First-principles data

## Ag2MgIn2S5 (space group C2221)
DD-RSH-CAM with spin-orbit coupling results
calculated lowest direct band-to-band transition energy minus band gap in DD-RSH-CAM: 0.00 eV

## Cu8Ga7RhO16 (space group C2/m)
r2SCANh results
density: 6.44 g cm⁻³
ΔE vs. competing phases: -5 meV per atom

## Fe$_8$Al$_3$ (space group C2/m)
r²SCAN results
heat of formation: -0.17 eV/atom

## Co8InO4(PO4)3F4 (space group P1)
r2SCAN+U results
G: 39 GPa
Young modulus: 104 GPa

## LiMnI3 (space group C2/m)
r2SCAN+rVV10 results
heat of formation: -0.98 eV/atom

## Mg$_{11}$Mn$_2$O$_{13}$(0 1 1) surface (space group Immm)
the study of adsorption in HSE06+D4 (starting from r2SCAN's structures) results
remark: on one of two sides that nearly tie
OH adsorption energy (HSE06+D4): -0.82 eV

## HfCo3Si2 (space group C2/m)
r²SCAN results
net spin moment: 0.00 μ_B/atom

## Ru$_4$ZnP$_2$ (space group Pnma)
r²SCAN results
net spin moment: 0.00 μ_B/atom

## CsTlF4 (space group Pbcm), Cr on Tl's site
the study of a defect (r2SCAN, against HSE06's band edges) results
formation energy of the defect with the Fermi level at mid-gap, under growth conditions that favour it: -0.08 eV

## Ca$_6$SnO$_8$ (space group Fm$\bar{3}$m)
r2SCAN, Reuss's bound at 300 K results
B$_R$ (300 K, r2SCAN): 103.2 GPa

## Ti$_3$Zn$_2$Ga (space group Cmmm)
r²SCAN results
net spin moment: 0.00 μ_B/atom

## AgCd$_2$InS$_4$ (space group Cm)
an optimally tuned hybrid (PBE-based, with a spin-orbit correction) results
calculated E$_g$,dir − E$_g$,fund (OT hybrid functional): 0.00 eV

## Pd2BiTe (space group P-6m2)
r2SCAN+rVV10 results
V/N: 21.9 A^3/atom

## ordered Bi$_2$Te$_{1.5}$S$_{1.5}$ (space group R$\bar{3}$m)
r2SCAN+rVV10 results
net spin moment: 0.00 μ_B/atom

## Pd
r2SCAN+rVV10 results
density: 11.97 g cm⁻³
ΔE vs. competing phases: 0 meV per atom
cohesion energy: 4.45 eV/atom
total DOS at the Fermi energy: 1.36 per eV per atom
measured: density = 11.97 g/cm³ (fcc, 293 K), cohesive energy = 378.2 kJ/mol (fcc, heat of sublimation)

## ordered Mn$_5$Sn$_{1.5}$Si$_{1.5}$ (space group P$\bar{6}$2m)
r²SCAN results
heat of formation: -0.06 eV/atom

## rocksalt YSb (space group Fm$\bar{3}$m)
GGA-PBEsol results
G: 38 GPa
Young modulus: 95 GPa

## Mg$_{16}$Ga$_8$AsP$_7$N$_{32}$(0 2 1) surface (space group Cm)
r²SCAN results
remark: may be polar
surface energy σ: 2.25 J/m^2

## tetradymite-type Sb2Te2Se (space group R-3m)
HSE results
calculated smallest direct gap: 0.18 eV
calculated band gap with SOC: 0.19 eV
measured: band gap = 0.34 eV (296 K, optical transmission)

## TaNbO$_5$ (space group Pnma)
HSE results
heat of formation: -2.79 eV/atom

## Cu$_4$In (space group I4/m)
r²SCAN results
G: 25 GPa
Young modulus: 71 GPa

## HoTa$_3$O$_9$ (space group P2$_1$/m), $\mathrm{N_{i}}$ center
the study of a defect in HSE06 (with r2SCAN's lattice and size correction) results
remark: 4f levels left out
donor level below the CBM (HSE06): 2.27 eV
HSE06 acceptor ionisation energy of the defect, measured from the top of the valence band: 3.28 eV
depth of the deepest CTL from the closest band edge (HSE06 hybrid functional): 2.46 eV

## Ca$_4$Ta$_6$O$_{19}$ (space group I23), $\mathrm{Ag_{Ca}}$ center
r2SCAN, against HSE06's band edges results
donor level below the CBM: 2.91 eV
defect acceptor level above the valence band edge: 1.76 eV
energy separation between the deepest defect level and the nearest band edge: 1.76 eV

## GeSeS (space group P21/c)
r²SCAN results
heat of formation: -0.35 eV/atom